Simulation summary

HSE gives ScF3 [Pm-3m] a computed least direct gap of 9.33 eV. When BiI (C2/m) is measured, the band gap is 0.12 eV (at 316 K, by angle-resolved photoemission, on a single crystal). HSE predicts that beta-bismuth monoiodide [C2/m, #12] has a computed least direct gap of 1.19 eV. HSE predicts that Cu2SiSeS2 [Imm2, #44] has a computed least direct gap of 1.33 eV. r²SCAN predicts that AuScO2 [P63/mmc, #194] has a computed least direct gap of 2.35 eV. HSE predicts that AgZn2InTe4 [I-42m] has a computed least direct gap of 1.53 eV. HSE gives CsRb(N3)Br [P4/nmm] a computed least direct gap of 5.41 eV. HSE gives K6Ti2O7 [P21/c] a computed least direct gap of 5.13 eV. r²SCAN gives sulvanite Cu3NbS4 [P-43m] a computed least direct gap of 2.26 eV. HSE predicts that KGa2AsSe2 [P-4m2] has a computed least direct gap of 1.72 eV. HSE gives LuYO2Cl2 [P4mm, #99] a computed least direct gap of 6.38 eV. Experimentally, CuAlCl4 (P-42c) has an optical gap of 4.39 eV (powder, diffuse reflectance). HSE gives α-copper(I) tetrachloroaluminate a computed least direct gap of 4.70 eV. HSE gives K6AsOBr [F-43m, #216] a computed least direct gap of 0.42 eV. HSE gives CsBe4(BO3)3 [Pnma] a computed least direct gap of 7.25 eV. r2SCAN+rVV10 predicts that BaBeAlI7 [P1, #1] has a computed least direct gap of 3.31 eV. r²SCAN predicts that Rb2TiBr6 (rubidium hexabromotitanate(IV)) [Fm-3m, #225] has a computed least direct gap of 1.77 eV. r2SCAN+rVV10 gives ZnBeSi2O6 [R-3, #148] a computed least direct gap of 4.64 eV. HSE gives RbAu (rubidium auride) [Pm-3m, #221] a computed least direct gap of 1.81 eV. HSE predicts that CsWO3(OH) [P21/c] has a computed least direct gap of 5.50 eV. HSE gives BaAlSiH [P-3m1, #164] a computed least direct gap of 0.27 eV. HSE gives Na2SrTa2O7 [I4/mmm] a computed least direct gap of 4.08 eV. HSE predicts that HgMoO4 [C2/c] has a computed least direct gap of 3.84 eV and a computed band gap with spin-orbit coupling of 3.53 eV. HSE predicts that Sb2OS2 (antimony oxysulfide) [P21/m, #11] has a computed least direct gap of 0.65 eV. HSE predicts that Li2SrNb2O7 [Cmcm, #63] has a computed least direct gap of 3.23 eV, a density of 4.73 g/cm³ and an energy above competing phases of 6 meV/atom. HSE predicts that WMo2Se6 [P3m1] has a computed least direct gap of 1.68 eV.